How well do first-principles methods describe Ba3AlP3 (Cmce)?

Volume
- calculated, r²SCAN+rVV10: 30.25 Å³/atom
- calculated, r2SCAN: 30.69 Å³/atom
- experiment: 30.23 Å³/atom (200 K, diffraction)